Calculated properties

Compound & Space group & Method & Atomic volume [Å³/atom] & measured \\
\hline
RbSnBrF$_2$ & P2$_1$/m & r²SCAN+rVV10 & 26.0 & - \\
K2Na2LiReO6 & C2/m & r²SCAN & 13.2 & - \\
cubic K$_2$IrBr$_6$ & - & r²SCAN+rVV10 & 29.2 & - \\
K$_3$As & P6$_3$/mmc & r²SCAN+rVV10 & 36.4 & volume 36.99 Å³/atom (diffraction) \\
Na$_2$Ce$_2$NpS$_6$ & C2/m & r²SCAN+rVV10 & 25.9 & - \\
TlAm$_2$Cl$_6$ & P-31m & r²SCAN+rVV10 & 32.9 & - \\
La2Pt3Zn6 & P-62m & r²SCAN & 19.1 & - \\
LaNi2Cu4 & I4/mmm & r²SCAN & 14.1 & - \\
MgHfGa$_2$ & P4/mmm & r²SCAN & 17.5 & - \\
FrV2SbO8 & P-3 & r²SCAN & 18.0 & - \\
Y$_5$Si$_2$As$_2$ & Cmce & r²SCAN & 23.6 & - \\
SrAu$_8$Al$_4$ & I4/mmm & r²SCAN & 18.0 & - \\